Calculated properties

r²SCAN+D4 run on HSF (P21, no. 4) finished: E_f = -0.66 eV/atom
r²SCAN run on NaCdMoF6 (P312, no. 149) finished: computed E_g = 1.93 eV
r²SCAN run on CsBa2GaTe4 (I-42m) finished: D_calc = 5.19 g/cm^3, E_coh = 3.48 eV/atom
r²SCAN+rVV10 run on KHgScTe3 (R3m, no. 160) finished: magnetic moment = 0.00 μ_B/atom
r²SCAN+U run on Sr2FeSbO6 (P21/m, no. 11) finished: largest local moment = 3.96 μB, saturation magnetisation μ_0M_s = 0.00 T, E(lowest non-FM order) − E(FM) = -120 meV per magnetic atom
r²SCAN run on rhombohedral CoZrF6 finished: E_f = -3.35 eV/atom
r²SCAN run on K2WO4 (P-3m1) finished: V/N = 19.0 A^3/atom [experimental value: K2WO4 (C2/m): volume = 18.36 Å³/atom (diffraction)]
r²SCAN run on RbTl3 (P63/mmc, no. 194) finished: D_calc = 7.57 g/cm^3, formation energy ΔE_cp relative to the most competing phases = 23 meV/atom, E_coh = 1.86 eV/atom, electronic density of states at the Fermi level N(E_F) = 0.51 per eV per atom
r²SCAN+U run on CdNiCo3O8 (R-3m, no. 166) finished: D_calc = 5.17 g/cm^3, formation energy ΔE_cp relative to the most competing phases = 87 meV/atom
GGA-PBE run on Ta3Si2B4 (Immm, no. 71), no spin finished: V/N = 10.9 A^3/atom
r²SCAN run on MgRhCuIn (F-43m, no. 216) finished: V/N = 15.7 A^3/atom
r²SCAN+rVV10 run on K2Al2Sb2O7 (P-3m1, no. 164) finished: bulk modulus B_0 = 54 GPa
r²SCAN run on Ba2LaTaO6 (C2/m) finished: E_f = -3.39 eV/atom
r²SCAN+rVV10 run on Cs2CrI4 (P4/mmm, no. 123) finished: computed E_g = 2.10 eV
r²SCAN run on YCo2NiB2 (Cmmm, no. 65), no spin finished: V/N = 10.8 A^3/atom
r²SCAN+rVV10 run on LaNF (C2/m, no. 12) finished: V/N = 15.3 A^3/atom
r²SCAN run on LiPtAs (P4/nmm, no. 129) finished: D_calc = 9.31 g/cm^3, E_coh = 3.90 eV/atom, electronic density of states at the Fermi level N(E_F) = 0.52 per eV per atom
r²SCAN run on SrGdCuTe3 (Cmcm, no. 63) finished: V/N = 30.4 A^3/atom
r²SCAN run on NaH (F-43m, no. 216) finished: V/N = 17.5 A^3/atom [experimental value: NaH (Fm-3m): volume = 14.53 Å³/atom (diffraction)]
GGA-PBE run on GdAu6Si2 (I4/mmm, no. 139) finished: largest local moment = 6.93 μB, saturation magnetisation μ_0M_s = 0.00 T, magnitude of the spin polarization at the Fermi level = 0.0 %, E(lowest non-FM order) − E(FM) = -3 meV per magnetic atom
r²SCAN run on U5N4F (I4/m, no. 87), no spin finished: D_calc = 14.68 g/cm^3, E_coh = 6.09 eV/atom, electronic density of states at the Fermi level N(E_F) = 3.706 per eV per atom
HSE06+D3 run on K2PdCl4 (P4/mmm, no. 123) finished: E_f = -1.62 eV/atom [experimental value: formation enthalpy = -1082 kJ/mol (298 K)]
r²SCAN run on MnFe (Pm-3m, no. 221) finished: magnetic moment = 0.00 μ_B/atom
r²SCAN+rVV10 run on Zn2CoSe3·8H2O (Pmn21, no. 31) finished: D_calc = 2.68 g/cm^3, formation energy ΔE_cp relative to the most competing phases = 25 meV/atom, E_coh = 3.51 eV/atom
r²SCAN+rVV10 run on RbOsCl6 (F-43m, no. 216) finished: computed E_g = 1.06 eV
a learned potential, which relaxed it where DFT didn't run on MnBF6 (P21) finished: volume from machine-learning force field relaxation without DFT refinement = 11.81 A^3/atom, formation energy (MLIP relaxation, no DFT) = -2.822 eV/atom, energy above hull after MLIP-only relaxation = 45 meV/atom
r²SCAN+U run on MnCr2O6 (P-1, no. 2) finished: V/N = 9.9 A^3/atom
r²SCAN+U run on MnO(OH) (Cmc21, no. 36) finished: V/N = 9.3 A^3/atom [experimental value: MnO(OH) (Pnma): volume = 8.72 Å³/atom (diffraction)]
r²SCAN run on Th7Rh3 (P63mc, no. 186) finished: E_f = -0.61 eV/atom [experimental value: formation enthalpy = -757.3 kJ/mol (hexagonal, 298 K)]
HSE run on BN (P63/mmc, no. 194) finished: computed E_g^dir = 6.08 eV [experimental value: BN (hexagonal layered, P63/mmc): smallest direct gap = 6.36 eV (film, 300 K, photocurrent excitation spectroscopy)]
GGA-PBE run on Li4Y2GaSi (Pmma) finished: V/N = 21.0 A^3/atom
r²SCAN run on TlAlMo2O8 (P-3m1, no. 164) finished: electronic contribution to the dielectric constant from r2SCAN = 3.26